DFT results

NaCa2BiO (P4/mmm) by DFT-r2SCAN → energy of formation -1.77 eV/atom
Zr$_{2}$IrCo$_{3}$ (R$\bar{3}$m) by PET-OMat-S (machine-learned potential) → bulk modulus 180 GPa
chalcopyrite AgGaSe$_{2}$ by DFT (LDA) (remark: without LO-TO splitting) → top optical phonon 244 cm-1; vs expt.: highest zone-centre phonon = 252.1 cm⁻¹ (polarised infrared spectroscopy)
LiSrP (P$\bar{6}$m2), -1.2% biaxial strain in the (11-20) plane by CHGNet 0.3.0 (machine-learned potential) → volume 22.6 Å³/atom